{"formula": "Cd4P2I3", "sg": "Pbca, orthorhombic", "xc": "rVV10", "mean atomic volume [Å³ per atom]": 30.1, "lab value": "volume = 28.83 Å³/atom (diffraction)"}
{"formula": "merenskyite (palladium ditelluride)", "xc": "optB88-vdW", "calculated bandgap [eV]": 0.00, "lab value": "band gap = 0 eV (C6, a metal, no gap)"}
{"formula": "marcasite-type ruthenium diantimonide", "sg": "Pnnm, orthorhombic", "xc": "PBE", "E_f [eV atom⁻¹]": -0.21, "lab value": "formation enthalpy = -50.4 kJ/mol (give or take 0.016, by direct synthesis calorimetry)"}
{"formula": "awaruite (FeNi3)", "xc": "RPBE", "E_f [eV atom⁻¹]": -0.10}
{"formula": "pyrochlore-type lanthanum zirconium oxide", "xc": "revPBE", "isotropic shear modulus [GPa]": 79.9, "Young's modulus (isotropic average) [GPa]": 203, "isotropic Poisson ratio ν": 0.272, "C11 [GPa]": 254, "C12 [GPa]": 96.4, "C13 [GPa]": 96.4, "lab value": "shear modulus = 94.2 GPa (pyrochlore, ceramic, 298 K, fully dense value, ultrasonic pulse-echo), Young's modulus = 239 GPa (powder), Poisson's ratio = 0.28"}
{"formula": "Sc2Co", "sg": "I4/mcm, tetragonal", "xc": "vdW-DF-cx", "m_spin(Sc) [μ_B]": 0.00, "m_spin(Co) [μ_B]": 0.00}
{"formula": "Sr(OH)2", "sg": "Pnma", "xc": "vdW-DF-cx", "E_f [eV atom⁻¹]": -1.90, "lab value": "formation enthalpy = -228.7 kcal/mol (298 K)"}
{"formula": "wurtz-stannite Li2CdGeS4", "xc": "HSE06+D3", "E_f [eV atom⁻¹]": -1.00}
{"formula": "α-molybdic anhydride", "sg": "Pnma, orthorhombic", "xc": "PBEsol", "calculated direct gap E_g^dir [eV]": 2.60, "lab value": "MoO3 (orthorhombic alpha-MoO3, Pnma): smallest direct gap = 3.2 eV (nanostructure, diffuse reflectance spectroscopy)"}
{"formula": "NbBr5 (niobium(V) bromide)", "sg": "P-1, triclinic", "xc": "PBEsol", "a-axis length [Å]": 6.612, "unit-cell parameter b [Å]": 7.141, "c [Å]": 9.636, "α [deg]": 108.99, "beta [deg]": 90.81, "interaxial angle gamma [deg]": 116.21}
{"formula": "A-type Pr2O3", "sg": "P-3m1", "xc": "r2SCAN", "mean atomic volume [Å³ per atom]": 16.0, "lab value": "Pr2O3 (P321): volume = 15.40 Å³/atom (diffraction)"}
{"formula": "cubic caesium silver bismuth chloride", "xc": "revTPSS", "a-axis length [Å]": 10.851, "lab value": "a = 10.793 Å (cubic double perovskite, single crystal, 298 K, single-crystal X-ray diffraction)"}
{"formula": "cubic niobium(III) nitride", "xc": "AM05", "mean atomic volume [Å³ per atom]": 10.4, "lab value": "volume = 10.50 Å³/atom (diffraction)"}
{"formula": "Cr2GeC MAX phase", "sg": "P63/mmc", "xc": "vdW-DF3-opt2", "E_f [eV atom⁻¹]": -0.12}
{"formula": "ferroelectric tin hexathiohypodiphosphate", "case": "at the r2SCAN geometry", "xc": "DD-r²SCANH with spin-orbit coupling", "calculated bandgap [eV]": 3.12}
{"formula": "beta-Ge3N4", "sg": "P63/m", "xc": "r2SCAN", "E_f [eV atom⁻¹]": -0.14, "lab value": "Ge3N4 (phase not stated): formation enthalpy = -15.7 kcal/mol (298 K)"}
{"formula": "cubic Laves phase ZrZn2", "xc": "revPBE", "m_spin(Zr) [μ_B]": 0.58}
{"formula": "monoclinic zinc tungsten oxide", "xc": "HSE06+D3", "ω_max(Γ) with LO-TO splitting [1/cm]": 940}
{"formula": "zircon-type ZrSiO4", "xc": "HSE06+D3", "E_f [eV atom⁻¹]": -3.34, "lab value": "formation enthalpy = -1990 kJ/mol (tetragonal)"}
{"formula": "orthorhombic germanium disulphide", "xc": "PBEsol", "a-axis length [Å]": 11.580, "unit-cell parameter b [Å]": 22.511, "c [Å]": 7.196, "lab value": "a = 11.66, b = 22.34, c = 6.86 Å (diffraction, on the paper's own axes)"}
{"formula": "K2AgVS4", "sg": "Fddd, orthorhombic", "case": "geometry optimized at the r²SCAN+rVV10 level", "xc": "G0W0@r²SCAN", "calculated direct gap E_g^dir [eV]": 2.73}
{"formula": "ε-FeSi", "sg": "P213", "xc": "optB86b-vdW", "B_0 [GPa]": 222, "lab value": "bulk modulus = 168 GPa (B20 cubic, 300 K, high-pressure powder XRD)"}
{"formula": "Bi4GeTe7", "sg": "P-3m1, trigonal", "xc": "OFR2", "a-axis length [Å]": 4.340, "c [Å]": 24.232, "lab value": "a = 4.352 Å (hexagonal)"}
{"formula": "Cs5P5Se12", "sg": "P-4, tetragonal", "xc": "r²SCAN-L", "mean atomic volume [Å³ per atom]": 34.6, "lab value": "volume = 33.46 Å³/atom (292 K, diffraction)"}
{"formula": "Re3B", "sg": "Cmcm, orthorhombic", "xc": "LDA", "remark": "from a calculation that gave no moduli", "C11 [GPa]": 644, "C12 [GPa]": 295, "C13 [GPa]": 289, "C33 [GPa]": 610, "C44 [GPa]": -52.7, "C66 [GPa]": 252}
{"formula": "RbInS2", "sg": "C2/c, monoclinic", "xc": "HSEsol", "E_f [eV atom⁻¹]": -1.09}
{"formula": "zircon-type erbium vanadate", "xc": "RPBE", "isotropic shear modulus [GPa]": 48.6, "Young's modulus (isotropic average) [GPa]": 129, "isotropic Poisson ratio ν": 0.321, "C11 [GPa]": 210, "C12 [GPa]": 41.6, "C13 [GPa]": 79.4, "lab value": "C11 = 256.6 GPa (Brillouin scattering), C12 = 53 GPa (Brillouin scattering), C13 = 79 GPa (Brillouin scattering)"}
{"formula": "CoNb2O6", "sg": "Pbcn", "xc": "PBE0", "calculated direct gap E_g^dir [eV]": 4.60}
{"formula": "Ba2BiFeS5", "sg": "Pnma, orthorhombic", "xc": "HSE06+D3", "m_spin(Fe) [μ_B]": 3.64, "lab value": "ordered moment = 3.78 μB (for Fe, at a low temperature, by neutron diffraction, on a powder)"}
{"formula": "monoclinic strontium monoaluminate", "case": "at the r2SCAN geometry", "xc": "G0W0@PBE", "calculated bandgap [eV]": 7.00, "lab value": "band gap = 6.5 eV"}
{"formula": "211 MAX phase Ti2AlC", "xc": "r²SCAN0", "magnetic moment [Bohr magnetons per atom]": 0.06}
{"formula": "K3SmGa3B12S12I", "sg": "P6322, hexagonal", "xc": "RPBE", "E_f [eV atom⁻¹]": -0.80}